Computed values

1. w-boron monoarsenide, biaxially strained by +1% in the (0001) plane: HSE06@PBE calculated smallest direct gap 2.608 eV; vs lab value: unstrained BAs (zinc blende, F-43m): smallest direct gap = 4.12 eV (300 K, spectroscopic ellipsometry)
2. VW3S6Se2 [Imm2, No. 44]: PBE+D3(BJ) volume 17.7 Å³/atom
3. zinc-blende ZnS, biaxially strained by +0.5% in the (111) plane: DFT (PBEsol) lattice constant a 5.366 Å, density 4.188 g/cm³, mean distance to the nearest neighbour 2.320 Å, shortest distance from Zn to its first shell of neighbours 2.320 Å, longest distance from Zn to its first shell of neighbours 2.325 Å, strain normal to the (111) plane -0.318 %; vs lab value: ZnS (sphalerite, F-43m): a = 5.423 Å (containing 0.16 wt% Fe); unstrained ZnS (β, F-43m): density = 4.09 g/cm³ (300 K)
4. SnAgNa2 [P6_3/mmc, No. 194], under uniaxial strain of +1.5% in the [0001] direction: PET-MAD-S 1.6 (machine-learned potential) volume 26.0 Å³/atom
5. B1 aluminium nitride: DFT (PBE) (remark: without LO-TO splitting) top optical phonon 442 cm-1; vs lab value: AlN (F-43m): highest zone-centre phonon = 646 cm⁻¹ (film, infrared spectroscopic ellipsometry)
6. Nb2CoCsO7 [Pmc2_1, No. 26]: PBE+U lattice constant a 11.32 Å, lattice constant b 5.244 Å, lattice constant c 5.316 Å
7. AlGaNP [Pmm2, No. 25], biaxially strained by -0.5% in the (010) plane: MACE-MPA-0 (machine-learned potential) volume 15.3 Å³/atom
8. ordered Sn0.5Ge0.5S2, 2D sheet, +1% in-plane uniaxial strain perpendicular to the shortest lattice vector: PET-MAD-S 1.6+D3(BJ) (machine-learned potential) energy relative to the unstrained cell 0.815 meV/atom, uniaxial stress, positive in tension 0.716 N/m
9. WNbS3Se [P3m1, No. 156], biaxially strained by +2% in the (0001) plane: optB88-vdW density of states within about 0.2 eV of the Fermi level 0.471 states/eV per atom
10. K3B2Nb3O12 [P31m, No. 157]: DFT (PBEsol) lattice constant a 8.805 Å, lattice constant c 3.923 Å, density 3.844 g/cm³, mean distance to the nearest neighbour 1.814 Å, shortest distance from K to its first shell of neighbours 2.761 Å, longest distance from K to its first shell of neighbours 3.355 Å; vs lab value: a = 8.753, c = 3.966 Å (diffraction)
11. C3Si2 [R3m, No. 160]: MEAM (force field) volume 8.8 Å³/atom
12. dihydrogen monoxide [P4_2nm, No. 102]: r2SCAN+D3(BJ) hole mass (harmonic mean over directions) 2.288 m_e
13. SnTeO4 [Cmmm, No. 65]: DFT (PBEsol) hole mass (harmonic mean over directions) 0.605 m_e
14. NiPtMnCo2Al5 [Pm, No. 6]: DFT (r2SCAN) (remark: doubtful: it includes the strain energy of another functional's geometry) energy of formation -0.59 eV/atom
15. ordered W0.5Mo0.5S2, 2D sheet, +6% in-plane uniaxial strain perpendicular to the shortest lattice vector, other dimensions fixed: DFT (PBEsol) (remark: without LO-TO splitting) top optical phonon 444 cm-1
16. pyrite-type ruthenium(IV) sulfide [Pa-3, No. 205], P = 6 GPa: PET-OMAD-S+D3(BJ) (machine-learned potential) lowest optical phonon at the zone centre (negative if imaginary) 185.2 cm⁻¹